Calculated properties

monoclinic AuO6Sb3 [P2/m], at 15 GPa
functional: r2SCANh
calculated band gap: 1.23 eV

tetragonal BiGaHf2Ni2 [P-4m2]
functional: PET-OMat-S+D3(BJ) (machine-learned potential)
remark: without LO-TO splitting
top zone-centre optical mode: 236 cm⁻¹

tetragonal Au3Bi [I4/mmm]
functional: DFT (PBEsol)
volume per atom: 19.8 Å^3/atom

urea (CH4N2O) [P-421m], at 6 GPa
functional: DFT-LDA
volume per atom: 6.9 Å^3/atom
observed: CH4N2O (P-421m) at ambient pressure: volume = 9.11 Å³/atom (293 K, diffraction)

hexagonal SnTe2 [P63mc]
functional: r2SCAN+D3(BJ)
bulk modulus B_0: 32 GPa

tetragonal Cu3GePd4 [I4/mmm], -1.2% biaxial strain in the (001) plane
functional: DFT (PBEsol)
volume per atom: 13.2 Å^3/atom

monoclinic Br2HfI4In2 [C2/m], +3% biaxial strain in the (100) plane, other dimensions held
functional: LAK
calculated band gap: 2.45 eV

BaSiF [R-3m]
functional: HSE06 hybrid DFT
remark: doubtful: it includes the strain energy of another functional's geometry
E_f: -2.15 eV atom⁻¹

monoclinic ordered Sn0.5Si3.5C [Cm]
functional: MACE-MPA-0 (machine-learned potential)
bulk modulus B_0: 88 GPa

cubic AlCu2Ti [Fm-3m], -2.4% biaxial strain in the (111) plane
functional: EAM (force field)
energy relative to the unstrained structure: 9.346 meV per atom
mean in-plane stress (negative in compression): -4.591 GPa

trigonal Ga2InSe2Te [P3m1], at 0.5 GPa
functional: r2SCAN+D3(BJ)
volume per atom: 27.6 Å^3/atom

orthorhombic Ge2MoSi4W2 [Fmm2], +4.5% shear strain between [001] and [100]
functional: SCAN
calculated band gap: 0.00 eV